When trigonal BaSi2 is calculated with r2SCAN, the volume per atom is 25.5 Å3/atom. In the lab, it shows a volume of 25.20 Å³/atom (diffraction).
When platinum incorporated on the nickel sublattice (PtNi) in NiRh3 (Pm-3m) (1 out of 8) is calculated with GAM, the average DOS within approximately ±0.4 eV of the Fermi level is 1.333 states/eV per atom, the spin polarisation near the Fermi level is -20.10 % and the largest local magnetic moment (spin contribution) is 0.968 μ_B.
When In2NiCo5 (I4/mmm) is calculated with r2SCAN, the average DOS within approximately ±0.4 eV of the Fermi level is 0.827 states/eV per atom, the spin polarisation near the Fermi level is -58.17 % and the largest local magnetic moment (spin contribution) is 1.782 μ_B.
We ran HSE06 on ZnLaAsN (R3m) (remark: doubtful: it includes the strain energy of another functional's geometry) and found that its enthalpy of formation is -0.75 eV atom⁻¹.
When Ga5P4Sb(010) (Cm) (7.9 Å thick) is calculated with r2SCAN, the E_vac − E_VBM is 5.37 eV.
When a neutral yttrium-on-copper antisite (YCu) in CuY3O (Cmcm) (30-atom simulation cell, with respect to the elemental phases) is calculated with r2SCAN, the energy of formation is 2.37 eV.
We ran PET-OMat-S (machine-learned potential) on Al3Ga3S6TeSe2 (Cm) and found that its incompressibility is 29 GPa.
When a neutral Se interstitial in NaTi5Se8 (C2/m) (28-atom cell) is calculated with HSE06, the average DOS within approximately ±0.4 eV of the Fermi level is 0.367 states/eV per atom.